When La1 N2 P1 (C2/c, #15) is calculated with AMSET without the carriers' screening of phonons (r²SCAN's bands fitted to HSE06's, with spin-orbit coupling), the Fröhlich scattering fraction for holes in the impurity-free crystal at 600 K is 93 %, the p-type power factor anisotropy at 600 K (AMSET, best-axis peak over worst-axis value at the same doping) is 5.5, the (S²σ)_max for hole doping along the highest-PF axis (AMSET, T = 600 K) is 11.7 μW/(cm K²), the AMSET electrical conductivity at 600 K for a hole concentration of 10¹⁹ cm⁻³ is 3 S/cm and the hole drift mobility μ computed using AMSET at a carrier density of 10¹⁹ cm⁻³ and 600 K is 2 cm²/Vs. We ran DFT (r2SCAN) on K3Ta12O31 (Pm) and found that its ρ is 7.68 g/cm^3, its E_compound − E_competing phases is 78 meV atom⁻¹, its cohesive energy (E_coh) is 7.01 eV/atom and its DOS(E_F) is 0.01 per eV per atom. When a (352)-oriented surface of vysotskite (palladium sulfide) is calculated with DFT (r2SCAN) (remark: may be polar), the surface energy σ is 0.98 J/m². We ran DFT (r2SCAN) on Bi1 O3 Zn1 (R3, #146) and found that its ρ is 8.44 g/cm^3, its E_compound − E_competing phases is 116 meV atom⁻¹ and its cohesive energy (E_coh) is 3.65 eV/atom. When Nd₂O₂(CO₃) (neodymium oxycarbonate) (Cmcm, #63) is calculated with r²SCAN+rVV10, the volume is 13.5 Å³/atom. Experiment gives SrS (Fm-3m) a volume of 27.14 Å³/atom (diffraction). We ran r²SCAN+rVV10 on B1 strontium sulfide and found that its volume is 27.2 Å³/atom. In experiments on InGeTe3 (R-3), the thermal conductivity is 1.083 W/(m K) (polycrystal, 300 K, less the electrons' part, total conductivity less the Wiedemann-Franz electronic part). When InGeTe3 (P-31m) is calculated with Boltzmann equation in r²SCAN+rVV10, the Wigner coherence term as a fraction of the total lattice thermal conductivity at room temperature (r2SCAN, Boltzmann transport) is 5.89 %, the κ_L,max/κ_L,min at room temperature (r2SCAN, BTE) is 2.96, the κ_lat along the lowest-conductivity axis (T = 300 K, BTE, r²SCAN) is 0.76 W/(m·K), the r2SCAN BTE mode-averaged phonon linewidth normalized by frequency at room temperature is 2.74 % and the average lattice thermal conductivity at room temperature (r2SCAN+rVV10) is 1.75 W/(m·K). We ran hybrid DFT (HSE06) on Ba2 O10 Rb1 Ta3 (P4/mmm, #123) and found that its calculated VBM–CBM gap is 3.45 eV. We ran DFT (r2SCAN) on Ba3 O12 Ta4 (Im3̄m, #229) and found that its thermal-conductivity-weighted median phonon mean free path at room temperature from r2SCAN BTE calculations is 34.6 nm and its four-phonon (4ph) share of scattering among the phonons responsible for heat transport at room temperature from the Peierls–Boltzmann equation in r2SCAN is 3.8 %. We ran r²SCAN+U on O6 Sc1 V2 (P2₁/c, #14) and found that its heat of formation is -2.83 eV/atom. When S1 Se1 Zr1 (P3m1, #156) is calculated with Boltzmann equation in r²SCAN+rVV10, the Wigner coherence term as a fraction of the total lattice thermal conductivity at room temperature (r2SCAN, Boltzmann transport) is 1.00 %, the κ_L,max/κ_L,min at room temperature (r2SCAN, BTE) is 3.98, the κ_lat along the lowest-conductivity axis (T = 300 K, BTE, r²SCAN) is 3.15 W/(m·K), the r2SCAN BTE mode-averaged phonon linewidth normalized by frequency at room temperature is 2.40 % and the average lattice thermal conductivity at room temperature (r2SCAN+rVV10) is 9.4 W/(m·K). We ran HSE06 with spin-orbit coupling where it matters, over all directions on As3 Ga5 Se3 (Pmm2, #25) and found that its m_e* is 0.12 m_0. When Al2 Re1 (Fddd, #70) is calculated with DFT (r2SCAN) (remark: the magnetic order is undecided), the net spin moment is 0.17 μ_B/atom. When Tb₂S₃ (terbium(III) sulfide) (Pnma, #62) (wavelength: 950, thickness: 2000, diameter: 20, bias: 3, gap: HSE06, bands: semilocal) is calculated with HSE06, without spin-orbit coupling (remark: 4f levels left out), the calculated absorber energy bandgap (E_g) in the photodiode is 1.15 eV. When the Mg1 Rh4 Sc3 (0001) surface (R3̄m, #166) is calculated with DFT (r2SCAN), the surface energy σ is 1.96 J/m². As measured, ZnO (P63mc) has a thermal conductivity of 54 W/(m K) (single crystal, along c, 300 K). When wurtzite ZnO (P63mc) (temperature: 300) is calculated with DFT (PBEsol), the c-axis lattice thermal conductivity at room temperature (BTE, PBEsol) is 50.10 W/(m·K).